{"compound": "triclinic Sr5Cr2V3O14", "space_group": "#1", "method": "DFT (r2SCAN)", "net spin moment [μB per atom]": 0.38}
{"compound": "cubic Cs2ReCl6", "space_group": "#225", "method": "SevenNet-l3i5 (machine-learned potential)", "cell volume per atom [Å³ per atom]": 33.4, "lab value": "volume = 29.96 Å³/atom (diffraction)"}
{"compound": "trigonal Sc2InN3", "space_group": "#164", "method": "GW (G0W0 from PBE)", "calculated lowest direct bandgap [eV]": 3.218}
{"compound": "tetragonal Pb2ZrTiO6", "space_group": "#107", "system": "at 5 GPa", "method": "revTPSS", "remark": "doubtful: it includes the strain energy of another functional's geometry", "relative enthalpy ΔH vs. the P4/mmm polymorph [meV per atom]": -22.30}
{"compound": "MnSe2O6", "space_group": "P21/c", "method": "DFT-PBEsol", "directionally averaged hole effective mass (harmonic mean) [m_0]": 3.195, "largest single-site spin moment (m_max) [μB]": 2.673}
{"compound": "zincblende HfC", "method": "DFT-PBEsol", "cell volume per atom [Å³ per atom]": 15.6}
{"compound": "TaW3", "space_group": "Ama2", "method": "PET-OMat-S (machine-learned potential)", "enthalpy of formation [eV/atom]": 0.06}
{"compound": "orthorhombic Pt3Ni3Si2", "space_group": "#47", "method": "DFT (r2SCAN)", "calculated band-gap energy [eV]": 0.00}